{"compound": "Al₂GeTe", "space_group": "I4̄2d, #122", "method": "r2SCAN, Reuss's bound at 300 K", "Reuss bulk modulus KR at 300 K (r2SCAN) [GPa]": 54.1}
{"compound": "ordered inverse spinel magnesium orthotitanate", "measured": "Mg2TiO4 (cubic inverse spinel, Fd-3m): bulk modulus = 152 GPa (ultrasonic measurements)", "method": "r2SCAN, Reuss's bound at 300 K", "Reuss bulk modulus KR at 300 K (r2SCAN) [GPa]": 152.8}
{"compound": "Fe₂Ni₃", "space_group": "I4/mmm, #139", "method": "r2SCAN, Reuss's bound at 300 K", "Reuss bulk modulus KR at 300 K (r2SCAN) [GPa]": 188.8}
{"compound": "Hf₃BN₂", "space_group": "Cmcm, #63", "method": "r2SCAN, Reuss's bound at 300 K", "Reuss bulk modulus KR at 300 K (r2SCAN) [GPa]": 240.0}
{"compound": "indium gallium zinc oxide", "space_group": "R3m, #160", "method": "r2SCAN, Reuss's bound at 300 K", "Reuss bulk modulus KR at 300 K (r2SCAN) [GPa]": 174.3}
{"compound": "Zr3Ni6Al2", "space_group": "Im-3m", "method": "r2SCAN, Reuss's bound at 300 K", "Reuss bulk modulus KR at 300 K (r2SCAN) [GPa]": 148.5}
{"compound": "Fe₅Co₃", "space_group": "Im3̄m, #229", "method": "r2SCAN, Reuss's bound at 300 K", "Reuss bulk modulus KR at 300 K (r2SCAN) [GPa]": 189.6}
{"compound": "Co₄Ni₇Cu", "space_group": "P3̄m1, #164", "method": "r2SCAN, Reuss's bound at 300 K", "Reuss bulk modulus KR at 300 K (r2SCAN) [GPa]": 203.5}
{"compound": "Ba₄Zr₃O₁₀", "space_group": "I4/mmm, #139", "method": "r2SCAN, Reuss's bound at 300 K", "Reuss bulk modulus KR at 300 K (r2SCAN) [GPa]": 132.4}
{"compound": "TiAuGa₂", "space_group": "P4/mmm, #123", "method": "r2SCAN, Reuss's bound at 300 K", "Reuss bulk modulus KR at 300 K (r2SCAN) [GPa]": 123.1}
{"compound": "Fe₉Co₇", "space_group": "Pm3̄m, #221", "method": "r2SCAN, Reuss's bound at 300 K", "Reuss bulk modulus KR at 300 K (r2SCAN) [GPa]": 196.4}
{"compound": "NaSrCu", "space_group": "Cmcm", "method": "r2SCAN, Reuss's bound at 300 K", "Reuss bulk modulus KR at 300 K (r2SCAN) [GPa]": 11.0}
{"compound": "LaNi₂P₂", "space_group": "I4/mmm, #139", "method": "r2SCAN, Reuss's bound at 300 K", "Reuss bulk modulus KR at 300 K (r2SCAN) [GPa]": 102.1}
{"compound": "CoCu₃Al₄", "space_group": "P4/mmm, #123", "method": "r2SCAN, Reuss's bound at 300 K", "Reuss bulk modulus KR at 300 K (r2SCAN) [GPa]": 137.3}
{"compound": "zircon-type hafnium silicate", "method": "r2SCAN, Reuss's bound at 300 K", "Reuss bulk modulus KR at 300 K (r2SCAN) [GPa]": 228.3}
{"compound": "GdB₂C₂", "space_group": "P4/mbm, #127", "method": "r2SCAN, Reuss's bound at 300 K", "Reuss bulk modulus KR at 300 K (r2SCAN) [GPa]": 151.8}